First-principles data

KSr2GaTe4 (space group I-42m)
functional: HSE06
formation energy from the elements: -1.29 eV atom⁻¹

BaMg2Se3 (space group Immm)
functional: r2SCAN+rVV10
formation energy from the elements: -1.75 eV atom⁻¹

Ba15O48SrTi16 (space group No. 160)
functional: r2SCAN+rVV10
formation energy from the elements: -3.40 eV atom⁻¹

Cs2GeBr4 (space group Cmcm)
functional: r2SCAN+rVV10
formation energy from the elements: -1.46 eV atom⁻¹

Al2MgPt2 (space group No. 164)
functional: PBE
formation energy from the elements: -0.90 eV atom⁻¹

AlB4Hf3 (space group No. 187)
functional: r²SCAN
formation energy from the elements: -0.89 eV atom⁻¹

SrI2 (space group Pca21)
functional: r2SCAN+rVV10
formation energy from the elements: -1.93 eV atom⁻¹
experiment: SrI2 (Pbca): formation enthalpy -562 kJ/mol (quoted from a thermochemical compilation)

SiTeTh (space group No. 139)
functional: rev-vdW-DF2
formation energy from the elements: -0.92 eV atom⁻¹

MgZn2-type ScTc2
functional: PBEsol
formation energy from the elements: -0.28 eV atom⁻¹

Hf3N (space group R-3c)
functional: r²SCAN
formation energy from the elements: -1.03 eV atom⁻¹

CuP2YZn (space group No. 10)
functional: r²SCAN
formation energy from the elements: -0.91 eV atom⁻¹

NaZn4Al (space group P-6m2)
functional: r²SCAN
formation energy from the elements: -0.04 eV atom⁻¹

Bi2KO6Sr (space group No. 121)
functional: PBEsol
formation energy from the elements: -1.55 eV atom⁻¹

AgPd2Sr2 (space group No. 71)
functional: r²SCAN
formation energy from the elements: -0.55 eV atom⁻¹

cubic perovskite F3MgNa
functional: r²SCAN
formation energy from the elements: -3.46 eV atom⁻¹
experiment: F3MgNa (Pnma): formation enthalpy -1716 kJ/mol (298 K)

pyrite-type ZnSe2 (space group Pa-3)
functional: r²SCAN
formation energy from the elements: -0.43 eV atom⁻¹

HRbS (space group No. 129)
functional: r²SCAN
formation energy from the elements: -0.88 eV atom⁻¹
experiment: HRbS (R-3m): formation enthalpy -62.4 kcal/mol (298 K)

CuSbSe2 (space group No. 156)
functional: r²SCAN
formation energy from the elements: -0.20 eV atom⁻¹
experiment: CuSbSe2 (Pnma): formation enthalpy -98.5 kJ/mol (298 K, EMF)

B2Ir3Zr (space group No. 191)
functional: r²SCAN
formation energy from the elements: -0.65 eV atom⁻¹

Ag2Ba (space group No. 191)
functional: r²SCAN
formation energy from the elements: -0.29 eV atom⁻¹

HLuO2 (space group No. 11)
functional: r²SCAN
formation energy from the elements: -2.84 eV atom⁻¹

AlO4V (space group No. 216)
functional: PBE0
formation energy from the elements: -2.76 eV atom⁻¹

GaSb (space group No. 119)
functional: r2SCAN+rVV10
formation energy from the elements: 0.05 eV atom⁻¹
experiment: GaSb (F-43m): formation enthalpy -9.9 kcal/mol (298 K)

BMoTi (space group No. 63)
functional: r²SCAN
formation energy from the elements: -0.63 eV atom⁻¹